DFT results

## trigonal NbS2 (niobium disulfide) (P-3m1, no. 164), +3% biaxial strain in the (0001) plane
optB88-vdW results
atomic volume: 21 Å3/atom

## tetragonal CoNi2Ge6 (I4/mmm, no. 139), -0.5% biaxial strain in the (001) plane
MACE-MPA-0 (machine-learned potential) results
atomic volume: 16 Å3/atom

## monoclinic HfZrNb2O8 (Pm, no. 6)
MACE-MPA-0 (machine-learned potential) results
atomic volume: 11 Å3/atom

## A-type lanthana
DFT-PBEsol results
atomic volume: 16 Å3/atom
observed: La2O3 (Ia-3): volume 18.62 Å³/atom (diffraction)

## rutile NbO2 (P42/mnm), at 6 GPa
DFT-PBE results
atomic volume: 12 Å3/atom
observed: NbO2 (I41/a) at ambient pressure: volume 11.68 Å³/atom (diffraction)

## tetragonal SrTi3O6 (P4/mmm, no. 123)
MACE-MPA-0 (machine-learned potential) results
atomic volume: 12 Å3/atom

## trigonal HfSi3C2Ge2 (P3m1, no. 156)
PET-OMat-S (machine-learned potential) results
atomic volume: 15 Å3/atom

## WMoO6 (P4cc), -1% biaxial strain in the (001) plane
SevenNet-0 (machine-learned potential) results
atomic volume: 14 Å3/atom